First-principles data

TiN in F-43m
functional: PBEsol
calculated band gap: 0.00 eV
observed: TiN (rock-salt (B1), Fm-3m): band gap 0 eV (a metal, no gap)

B2PAs in P-4m2, -0.75% biaxial strain in the (100) plane
functional: HSE06
lowest optical phonon at the zone centre (negative if imaginary): 261.1 cm⁻¹

InTa8 in I4/mmm
functional: LDA
density of states within about 0.2 eV of the Fermi level: 0.991 states/eV per atom

SrBaC4 in P-1
functional: r2SCAN+D3(BJ)-ATM
remark: doubtful: it includes the strain energy of another functional's geometry
formation energy: -0.18 eV/atom

SnSc2MgN4 in I-42m
functional: HSE06
remark: without LO-TO splitting
highest zone-center phonon: 657 cm-1

Mg2Zn4Se5Te in P3m1
functional: PBEsol
elastic Debye temperature: 239.4 K

InN (indium(III) nitride) in F-43m, -1.6% biaxial strain parallel to (001)
functional: SCAN0
calculated band gap: 1.42 eV
observed: unstrained InN (zincblende, F-43m): band gap 0.61 eV (direct)

Cu2CdSnSSe3 in Cm, +3% uniaxial strain along [010]
functional: optPBE-vdW
lowest optical phonon at the zone centre (negative if imaginary): 41.91 cm⁻¹

BaSr2CaSe4 in Cmmm, +1.5% biaxial strain in the (010) plane, other dimensions held
functional: LDA
energy relative to the unstrained cell: 4.651 meV/atom
mean in-plane stress, positive in tension: 1.823 GPa

PdSrSi in P63/mmc
functional: optB86b-vdW
formation energy: -0.67 eV/atom

Zn2Ir3La in P6/mmm
functional: PBEsol
density of states within about 0.2 eV of the Fermi level: 0.830 states/eV per atom
shear modulus (Hill average): 76.23 GPa
Young's modulus (Hill average): 200.9 GPa
elastic constant C11: 282.0 GPa
elastic constant C12: 148.0 GPa
elastic constant C13: 117.6 GPa

TaLu3O7 in C2221, same cell size and shape as La3TaO7
functional: PBEsol
remark: without LO-TO splitting
highest zone-center phonon: 773 cm-1

Zn3MgS3Te in P3m1
functional: PBEsol
elastic Debye temperature: 292.8 K

Sn2ZrHfSe4Te4 in C2/m
functional: HISS
density of states within about 0.4 eV of the Fermi level: 0.107 states/eV per atom

KBiS2 (potassium bismuth disulfide) in P-3m1
functional: LDA
calculated band gap: 1.14 eV
observed: KBiS2 (R-3m): band gap 1.55 eV (powder, diffuse reflectance)

Ag4AuSn in C2, -3.6% uniaxial strain along [001], other dimensions held
functional: BEEF-vdW
density of states within about 0.2 eV of the Fermi level: 0.294 states/eV per atom
uniaxial stress, positive in tension: -4.672 GPa